Pb2Sn2HgTe5 (P1) by GGA-PBEsol → calculated band gap 0.00 eV
NpSn3 (P4/mmm) by PBEsol+SOC → net moment 0.00 μB per atom
WTlOCl4 (C2/m) by rev-vdW-DF2 (remark: doubtful: the cells may be in different spin or electronic states, so their differences needn't come from the stated change) → volume 23.1 Å³ per atom
Pb3Si3C8 (R3m), in the unit cell of Ge3Si3C8 by r²SCAN → mean distance to the nearest neighbour 1.800 Å, mean distance from the Pb site to its 4 nearest neighbours 2.050 Å
LuPd3Au (P1), P1 ordering, 39% unlike pairs by HSE (remark: doubtful: it includes the strain energy of another functional's geometry) → energy of formation -0.78 eV per atom
RbNdS2 (R-3m), sheared by +1.5% between the [0001] and [11-20] axes by PBEsol+SOC → largest spin moment on one atom 2.833 μB, largest orbital moment on one atom, in size 1.863 μB
Nb4Ni3 (P6/mmm) by r²SCAN → density 8.896 g/cm³, mean distance to the nearest neighbour 2.548 Å, lattice constant a 4.890 Å, lattice constant c 4.938 Å, mean distance from the Ni site to its 12 nearest neighbours 2.679 Å
ZrSnSe2Te2 (P-3m1) by PET-OMAD-S (machine-learned potential) (remark: doubtful: it includes the strain energy of another functional's geometry) → energy of formation -0.62 eV per atom
caesium iodate (R3m), under biaxial strain of -1.6% in the (0001) plane by BLYP (remark: without LO-TO splitting) → top optical phonon 641 cm⁻¹
InLaPd2 (R-3m) by GGA-PBEsol → calculated band gap 0.00 eV
TiNbMo5 (Fmm2), +1% uniaxial strain along [010] by r²SCAN → density of states within about 0.2 eV of the Fermi level 0.794 states/eV per atom, energy relative to the unstrained cell 1.085 meV/atom, uniaxial stress, positive in tension 2.364 GPa
germanium disulphide (P42/nmc), +2% [001] uniaxial strain by rVV10 → volume 23.0 Å³ per atom [experiment: unstrained GeS2 (I-42d): volume = 22.88 Å³/atom (diffraction)]